Simulation summary

Formula & Space group & System & Functional & Remark & Result & experiment \\
\hline
PdNi4Co4 & I4/mmm, #139 & - & DFT-r2SCAN & - & modulus of elasticity in shear 95 GPa; Young's modulus 249 GPa & - \\
ThCo4Si & P-6m2 & - & DFT-r2SCAN & the magnetic order is undecided & net magnetization 0.75 Bohr magnetons per atom & - \\
Hf5Mg3B8 & P-6m2, #187 & (0001) slab & DFT-r2SCAN & - & γ_surf 0.85 J m-2 & - \\
TiO2 & P42/nmc, #137 & - & DFT-HSE06 & - & theoretical minimum direct band gap 4.73 eV & TiO2 (anatase, I41/amd): smallest direct gap 3.98 eV (experiment quoted from earlier work) \\
NbSi & Cmcm & (111) surface & DFT-r2SCAN & - & workfunction 4.45 eV & - \\
L12 IrMn3 & Pm-3m, #221 & - & LDA, by a search for non-collinear orders & - & net magnetisation with non-collinear spins allowed 0.00 μB per formula unit & - \\
ZrWS5 & Pmn21 & - & r2SCAN+rVV10 & - & calculated density 5.20 g/cm³; E_compound − E_competing phases 55 meV/atom; crystal binding energy relative to isolated atoms 5.41 eV atom⁻¹ & - \\
CrPtZnO3 & P3m1, #156 & - & r2SCAN+U & - & heat of formation -1.61 eV atom⁻¹ & - \\
MnPoO3 & Pnma, #62 & start: HSE06 & DFT (HSE06) & - & Eg (HSE06 starting point for G₀W₀) 3.27 eV & - \\
MgZn7Co16S32 & P-43m & - & DFT-r2SCAN & - & calculated density 4.59 g/cm³; E_compound − E_competing phases 14 meV/atom; crystal binding energy relative to isolated atoms 3.91 eV atom⁻¹ & - \\
VNbS6 & Pm, #6 & (101) slab & r2SCAN+rVV10 & may be polar & γ_surf 0.34 J m-2 & - \\
Ge3MoN4 & P-1 & - & DFT-r2SCAN & - & calculated density 5.45 g/cm³; E_compound − E_competing phases 22 meV/atom; crystal binding energy relative to isolated atoms 4.79 eV atom⁻¹; density of states at the Fermi energy 0.05 per eV per atom & - \\
Rh3TaGe3 & P63/mmc, #194 & - & DFT-r2SCAN & - & calculated density 10.28 g/cm³; E_compound − E_competing phases 394 meV/atom; crystal binding energy relative to isolated atoms 5.32 eV atom⁻¹; density of states at the Fermi energy 0.48 per eV per atom & - \\
SrRh2Se4 & P-6 & - & DFT-r2SCAN & - & heat of formation -0.94 eV atom⁻¹ & - \\
Sn2ZrO4 & I4/mmm, #139 & - & DFT-HSE06 & - & theoretical VBM–CBM gap 1.47 eV & - \\
ZrNb2Fe4Ni & R3m & - & DFT-r2SCAN & - & heat of formation -0.07 eV atom⁻¹ & - \\
VH & I-4m2 & no spin & DFT-r2SCAN & - & V/N 7.8 A^3/atom & - \\
Ni2WO5 & P21/c & - & r2SCAN+U & - & maximum local magnetic moment 1.69 Bohr magnetons; magnetization 0.00 T; min(E_non-FM) − EFM -5 meV per magnetic atom & - \\
Li2VMo3N6 & P6322 & (0001) surface & DFT-r2SCAN & - & workfunction 2.68 eV & - \\
TaNbC2 & R-3m & - & PBEsol+DMFT at 600 K with a fixed double counting & - & magnetic-ion character at the poorer band edge in DMFT, set to 0 if gapless or if a wide band determines the gap 0.00 % & - \\
Li8Mn3Sn4O15 & Cm & - & r2SCAN+U & - & modulus of elasticity in shear 45 GPa; Young's modulus 117 GPa & - \\
ReUO6 & P-3, #147 & - & r2SCAN+rVV10 & - & heat of formation -2.48 eV atom⁻¹ & - \\
CuAg2PO4 & P21, #4 & - & r2SCAN+rVV10 & - & calculated density 6.52 g/cm³; E_compound − E_competing phases 12 meV/atom; crystal binding energy relative to isolated atoms 4.51 eV atom⁻¹; density of states at the Fermi energy 0.27 per eV per atom & - \\
HfTa2O7 & Pnna & - & r2SCAN+rVV10 & - & heat of formation -3.31 eV atom⁻¹ & - \\
TiTa3C & P2/m & - & DFT-r2SCAN & the magnetic order is undecided & maximum local magnetic moment 0.08 Bohr magnetons; magnetization 0.02 T; abs((N_↑ − N_↓)/(N_↑ + N_↓)) at EF 5 %; min(E_non-FM) − EFM 0.0 meV per magnetic atom & - \\
SnAl2Si2 & Pmma, #51 & - & DFT-r2SCAN & - & V/N 20.7 A^3/atom & - \\
Mn2CoBiO6 & Pc, #7 & - & r2SCAN+U+rVV10 & - & calculated density 7.35 g/cm³; E_compound − E_competing phases 61 meV/atom & - \\
GaMnMg2LaP4 & P21/m, #11 & - & r2SCAN+rVV10 & - & calculated density 3.56 g/cm³; E_compound − E_competing phases 175 meV/atom; crystal binding energy relative to isolated atoms 3.92 eV atom⁻¹ & - \\
In2Hf2Se12P2 & P-1, #2 & - & r2SCAN+rVV10 & - & net magnetization 0.00 Bohr magnetons per atom & - \\
Cr2Mg2S5 & C2/m, #12 & - & r2SCAN+rVV10 & - & heat of formation -1.31 eV atom⁻¹ & - \\
LaMg3N3 & Pc & - & r2SCAN+rVV10 & - & theoretical VBM–CBM gap 1.14 eV & - \\
RuCu2O5 & P1, #1 & - & DFT-r2SCAN & - & maximum local magnetic moment 1.25 Bohr magnetons; magnetization 0.14 T; abs((N_↑ − N_↓)/(N_↑ + N_↓)) at EF 41 % & - \\